When CaCdOTe (P6₃mc) is calculated with SG4, the directionally averaged hole effective mass (harmonic mean) is 0.238 m0, the Voigt–Reuss–Hill shear modulus is 22.72 GPa, the polycrystalline Young's modulus (Hill) is 59.52 GPa, the elastic stiffness c11 is 84.93 GPa and the elastic stiffness c12 is 40.63 GPa.
When NaLuPoTe (R-3m) (2 + 2 superlattice) is calculated with DFT (r2SCAN), the volume is 31.8 Å³ per atom.
When CuInTe₂ (I4̄2d) (uniaxial strain ∥ [100]: -3%) is calculated with HISS, the calculated VBM–CBM gap is 1.39 eV. Measurements on unstrained CuInTe2 (I-42d) find a band gap of 0.95 eV.
When ordered InP₀.₂Sb₀.₈ (R3m) is calculated with DFT-LDA, the volume is 31.9 Å³ per atom.
We ran rev-vdW-DF2 on TeSe₂ (C2) (at a pressure of 2 GPa) (remark: doubtful: the gap is so narrow that the bands may be crossed or inverted) and found that its calculated direct band gap is 0.109 eV.
We ran DFT-LDA on CuSiPS (R3m) (remark: doubtful: the gap is so narrow that the bands may be crossed or inverted) and found that its calculated direct band gap is 0.889 eV.
We ran r2SCAN+rVV10 on Cu₂CdGeS₂Se₂ (Fmm2) and found that its directionally averaged hole effective mass (harmonic mean) is 0.315 m0.
We ran HSE12s+SOC on GeSiC (P3m1) (at a pressure of 1.5 GPa) and found that its calculated VBM–CBM gap is 0.00 eV.
When CdNi2Ga (P4/mmm) is calculated with DFT (r2SCAN), the volumetric mass density is 9.338 g/cc, the mean nearest-neighbour (NN) spacing is 2.525 Å, the cell parameter a is 2.866 Å, the c-axis length is 6.483 Å and the mean distance between the cadmium site and the 14 closest atoms is 2.857 Å.
When Ta2VRu3Co3Pt3 (P-1) is calculated with HSEsol, the volume is 13.1 Å³ per atom.
We ran r2SCAN+rVV10 on CuF₃ (C2/m) (-2.4% (001) biaxial strain, out-of-plane dimension fixed) and found that its largest atomic spin magnetic moment is 1.206 Bohr magnetons, its strain energy per atom is 7.217 meV/atom and its average in-plane normal stress (+ tensile, − compressive) is -4.255 GPa.
We ran vdW-DF2 on GaAlB₂P₄ (Amm2) and found that its electron band mass is 0.26 m0.
We ran PBEsol+DMFT on BaNbP₂O₈ (C2/m) (uniaxial strain ∥ [100]: +0.75%) and found that its calculated VBM–CBM gap is 0.53 eV.
When SnMoS₂Se₂ (P6̄m2) is calculated with RPA@r2SCAN, the formation energy is -0.49 eV/atom.
We ran DFT (r2SCAN) on CdAl2Se3Te (P1) and found that its total (electronic + ionic) dielectric constant is 8.8.
When Na₂Li₂TiO₄ (C2/m) is calculated with mBEEF (remark: doubtful: it includes the strain energy of another functional's geometry), the formation energy is -2.48 eV/atom.
We ran DFT (r2SCAN) on NbWGeC₃ (P3m1) and found that its volume is 13.0 Å³ per atom.
When Rh2Ni3 (Immm) (-1.5% biaxial strain in the (100) plane) is calculated with MS-PBEl, the magnetization M is 0.81 μB/atom.
When NiMgS₂ (P4̄m2) is calculated with PBEsol+DMFT, the largest long-lived d-shell local moment in the paramagnetic state is 0.370 Bohr magnetons, the maximum equal-time d-shell moment is 1.135 Bohr magnetons and the quasi-particle mass in units of the bare band mass is 1.755.
We ran hybrid DFT (HSE06) on Ga₂Al₂P₃As (P3m1) and found that its calculated direct band gap is 1.975 eV.
When Ge₂Nb₄GaSiSb₄ (I4̄2m) is calculated with PET-OMat-S (machine-learned potential), the formation energy is -0.34 eV/atom.
We ran DFT (PBEsol) on CaMg₃Se₄ (Cm) (uniaxial strain ∥ [010]: -3.6%) and found that its volume is 27.8 Å³ per atom.
We ran PET-MAD-S 1.6+D3(BJ) (machine-learned potential) on PoO₂ (Fm3̄m) ((001) in-plane biaxial strain of +2%) and found that its strain energy per atom is 12.07 meV/atom and its average in-plane normal stress (+ tensile, − compressive) is 7.129 GPa.
When SrO₂ (Immm) (uniaxial strain ∥ [100]: -1%) is calculated with DFT-LDA, the calculated VBM–CBM gap is 1.96 eV.
We ran DFT (PBEsol) on Sr₄As₂N (I4/mmm) and found that its lowest optical phonon frequency at Γ (imaginary shown as negative) is 58.85 1/cm.
When NaScO₂ (I4₁/amd) is calculated with DFT (r2SCAN), the calculated direct band gap is 4.048 eV.
We ran DFT (r2SCAN) on TiAlH₆ (R3̄) (remark: doubtful: it relaxed to a cell whose proportions differ from the given one's by over 8%) and found that its formation energy is 0.05 eV/atom.
When ZnHfN₂ (I4̄2d) is calculated with PET-MAD-S 1.6 (machine-learned potential), the elastic stiffness c44 is 80.37 GPa, the polycrystalline Poisson's ratio ν (Hill average) is 0.337, the aggregate compressional wave velocity VP is 5.100 km/s, the transverse wave speed cT in a polycrystalline solid is 2.527 km/s and the elastic-constant Debye temperature TD is 356.3 K.
When Sr₅Ga (P4/mmm) is calculated with MACE-MPA-0 (machine-learned potential) (remark: without LO-TO splitting), the highest Γ-point phonon frequency is 111 1/cm.
When CoCuSn₄ (P4/mmm) is calculated with DFT (PBEsol), the electronic DOS in a window of about ±0.2 eV centered on the Fermi energy is 0.450 states/eV per atom, the free-carrier plasma energy averaged over all directions is 4.971 eV, the ωp (basal plane) is 4.788 eV, the free-carrier plasma energy in the c direction is 5.318 eV, the bulk resistivity × MFP, directional mean is 14.40 10⁻¹⁶ Ω m² and the (ρλ)_ab is 15.80 10⁻¹⁶ Ω m².
When CuGe₂Sb₃ (Cm) is calculated with DFT (r2SCAN), the volume is 27.7 Å³ per atom.
We ran OFR2 on BaSrSn₂Se₄ (P2/m) and found that its calculated direct band gap is 1.110 eV.